Crystal, Space group, System, Functional, Volume [Å³ per atom], measured
CCl3F3Si, C2/m, -, r2SCAN+rVV10, 20.1, volume = 21.24 Å³/atom (diffraction)
Y5Ti3N8, R-3m, under uniaxial strain of -0.8% in the [1-100] direction, N12, 12.0, -
CuCaAlSe3, Cm, -, SevenNet-l3i5 (machine-learned potential), 25.9, -
V5AlC2, P-6m2, -, PET-OMAD-S (machine-learned potential), 11.5, -
GeBiSbTe4, Cm, -, rev-vdW-DF2, 32.5, -
ReZrSe4, Cmmm, -, rMS-RPBEl, 24.0, -
niobium dioxide (NbO2), I41/amd, -3% isotropic strain within the (001) plane, GGA-PBEsol, 11.1, unstrained NbO2 (I41/a): volume = 11.59 Å³/atom (diffraction)
ordered Cu2GeSe1.5S1.5, Pmm2, "Pmm2 configuration, 50% heteroatomic pairs", GGA-PBEsol, 19.9, -